Calculated properties

Calculations on T′-type La3Ni2O6 (at a pressure of 4 GPa) with r²SCAN yield a lattice constant a of 3.904 Å, a cell parameter along the c axis of 19.28 Å, a volumetric mass density of 7.120 g cm⁻³, an average nearest-neighbor distance ⟨dNN⟩ of 2.145 Å, a shortest Ni nearest-neighbour distance of 1.952 Å and a longest center-to-vertex distance in the Ni coordination polyhedron of 1.952 Å. Experimentally, La3Ni2O6 (I4/mmm) at ambient pressure has a = 3.969, c = 19.315 Å (298 K, diffraction).
Calculations on Hf2V3Co (No. 166) (at a pressure of 10 GPa) with SCAN+rVV10 yield a DOS within ~0.2 eV of EF of 0.733 states/eV per atom.